Computed values

We ran HSE06 on Zn2OTe (I-42d, #122) and found that its theoretical minimum direct band gap is 1.42 eV and its theoretical fundamental gap including spin–orbit effects is 0.99 eV. When HfZrGe4 (Amm2) is calculated with PBEsol, the formation energy from the elements is -0.63 eV/atom. We ran r2SCAN+U on GdVO4 (I41/amd) and found that its compression modulus is 134 GPa. Experiment gives it a bulk modulus of 114.6 GPa (powder, ultrasonic measurements). When AuSrO2 (C2/m, #12) is calculated with r2SCAN, the formation energy from the elements is -1.69 eV/atom. We ran r2SCAN+rVV10 on Mg3O5H4 (P-3m1, #164) and found that its formation energy from the elements is -2.08 eV/atom. When InZn3AgS5 (P1, #1) is calculated with HSE06, the valence band complexity factor N_v*K* from HSE06 is 1.3, the HSE06 hole effective mass along the lightest direction is 0.62 m0, the HSE06 hole effective mass along the heaviest direction is 2.59 m0, the minimum vertical separation between the two highest valence bands near the VBM (HSE06) is 0.01 eV, the assured valence-band Fermi surface complexity factor N_v*K* from HSE06 is 1.3 and the assured valence-band density of states effective mass at the HSE06 level is 1.36 m0. When RuMo3Nb4 (Pmmm, #47) is calculated with r2SCAN, the average volume per atom is 16.5 Å³/atom. When RuCoSrO5 (P2_1/c, #14) is calculated with r2SCAN, the mass per unit volume is 5.58 g cm⁻³, the energy relative to competing phases is 60 meV/atom and the E_coh per atom is 5.10 eV/atom. When the N interstitial in V2SiO7 (Pa-3, #205) is calculated with r2SCAN (remark: with one O atom pushed out of its site), the V(host + one N atom) − V(host) is 2.8 Å³. We ran r2SCAN+rVV10 on a (3 1 0)-oriented Rh3EuB surface (Pm-3m, #221) and found that its WF is 3.88 eV. When LaCuSb2 (P4/nmm) is calculated with r2SCAN, the formation energy from the elements is -0.83 eV/atom. When Ag2CdGeS4 (Pmn21) (pair: Ag Cd) is calculated with a learned potential, the lowest two-atom swap energy from a machine-learned potential (MLIP-relaxed cells, no DFT relaxation) is 0.26 eV and the lowest alternative site-ordering energy with the crystal as zero, by MLIP on cells optimised with the MLIP and not DFT (smallest cells, or any cell when clearly below zero) is -4 meV/atom. We ran HSE06 on Zr4Sr4O11 (Pm, #6) and found that its theoretical minimum direct band gap is 0.83 eV. We ran r2SCAN on the (221) surface of Yb3AlO (Pm-3m) and found that its surface formation energy is 1.26 J m⁻². We ran r2SCAN on GdCd3 (P63/mmc) and found that its G is 18 GPa and its Young's modulus (Y) is 49 GPa. We ran r2SCAN+rVV10 on CaLaGe (P63/mmc) and found that its average volume per atom is 27.2 Å³/atom.